Calculated properties

We ran r2SCAN+D3(BJ) on W3ReS4Se4 [P3m1] and found that its lattice constant a is 3.235 Å, its lattice constant c is 25.34 Å, its density is 8.548 g/cm³, its mean distance to the nearest neighbour is 2.444 Å, its shortest distance from W to its first shell of neighbours is 2.412 Å and its longest distance from W to its first shell of neighbours is 2.526 Å.
When LaY4N5 [R-3m] is calculated with PET-MAD-S 1.6 (machine-learned potential), the volume is 15 Å³/atom.
We ran DFT (PBE) on perite (BiPbO2Cl) (shear strain of +2.25% between the [010] and [001] directions) and found that its energy relative to the unstrained cell is 0.313 meV/atom and its shear stress is 0.225 GPa.
When Al5Cu5Ru2 [R3, No. 146] is calculated with PET-OMat-S (machine-learned potential), the elastic constant C44 is 57.28 GPa, the Poisson's ratio (Hill average) is 0.353, the longitudinal speed of sound in a polycrystal is 5.327 km/s, the transverse speed of sound in a polycrystal is 2.540 km/s and the elastic Debye temperature is 356.9 K.
When Cr2MoSi6 [C222, No. 21] (under biaxial strain of +1% in the (001) plane, other dimensions fixed) is calculated with DFT (PBE) (remark: doubtful: the gap is so narrow that the bands may be inverted), the mean electron mass is 0.71 m_e.
Experimentally, unstrained KMgF3 (Pm-3m) has a highest zone-centre phonon of 456.7 cm⁻¹ (single crystal, infrared reflectivity at room temperature). We ran DFT (PBEsol) on cubic perovskite potassium magnesium fluoride (under uniaxial strain of +1.5% in the [110] direction) (remark: without LO-TO splitting) and found that its top optical phonon is 478 cm-1.
Experimentally, SrCr2As2 (I4/mmm) has a band gap of 0 eV (metallic, no gap). We ran BLYP on SrCr2As2 [I4/mmm] and found that its calculated band gap is 0.0 eV.
When Sb (Pm-3m) is measured, a = 3.16 Å (diffraction). When Sb (α, R-3m) is measured, the density is 6.68 g/cm³. We ran PBE+D3(BJ) on simple cubic antimony (R-3m before relaxation) and found that its lattice constant a is 3.060 Å, its density is 7.054 g/cm³, its mean distance to the nearest neighbour is 3.060 Å and its shortest distance from Sb to another atom is 3.060 Å.
When BiAgCa2O4 [Pmc21, No. 26] is calculated with DFT (PBE), the volume is 15 Å³/atom.
When 4H-germanium ((0001) biaxial strain, ε = -2.4%) is calculated with Tersoff (force field), the energy relative to the unstrained cell is 15.67 meV/atom and the mean in-plane stress, positive in tension is -4.793 GPa.
Experiment gives MgS (Fm-3m) a volume of 17.61 Å³/atom (diffraction). When rock-salt MgS [Fm-3m] is calculated with DFT (PBEsol), the volume is 17 Å³/atom.
We ran PET-OMat-S (machine-learned potential) on Mo5W3N8 [P-3m1, No. 164] and found that its energy of formation is -0.4 eV/atom.
When Al3GaN4 [P-43m, No. 215] (shear strain of +1.8% between the [001] and [110] directions) is calculated with DFT (PBEsol), the energy relative to the unstrained cell is 1.854 meV/atom and the shear stress is 3.090 GPa.
We ran DFT (PBE) on Sc4InN5 [R-3m, No. 166] (remark: doubtful: it includes the strain energy of another functional's geometry) and found that its energy of formation is -1.5 eV/atom.
We ran MACE-MPA-0+D3(BJ) (machine-learned potential) on Sc2YLaO6 [P-3m1, No. 164] and found that its lowest optical phonon at the zone centre (negative if imaginary) is 81.82 cm⁻¹.
We ran HSE06@PBE on PZO (PbZrO3) [Cmcm, No. 63] and found that its calculated band gap is 3.1 eV.
We ran PET-OMat-S (machine-learned potential) on CdMgGe2O4 [R3m, No. 160] and found that its lowest optical phonon at the zone centre (negative if imaginary) is -82.77 cm⁻¹.
We ran DFT (PBEsol) on Ni2IrCoSi8 [R-3m, No. 166] (under uniaxial strain of -2% in the [0001] direction) and found that its mean transverse strain is 0.574 %.
We ran vdW-DF2 on CuSrN [P63/mmc, No. 194] and found that its lowest optical phonon at the zone centre (negative if imaginary) is 81.53 cm⁻¹.
We ran PET-MAD-S 1.6 (machine-learned potential) on Ga3AlN2P2 [Cm] and found that its volume is 16 Å³/atom.
We ran DFT (PBEsol) on TiNbO4 [Pca21] (-2.4% biaxial strain in the (100) plane) and found that its largest spin moment on one atom is 0.351 μB.
Experimentally, CsF (Fm-3m) has a band gap of 9.8 eV (single crystal, direct). We ran DFT-LDA on cesium fluoride (CsF) [P63/mmc, No. 194] and found that its calculated band gap is 4.5 eV.
We ran DFT (PBEsol) on Zn2Mg2STe3 [Pm, No. 6] ((001) biaxial strain, ε = +0.8%) and found that its volume is 28 Å³/atom.
We ran HSE06 hybrid DFT on In5PAs4 [I-4m2, No. 119] (under uniaxial strain of +1.5% in the [110] direction) and found that its calculated smallest direct gap is 0.466 eV.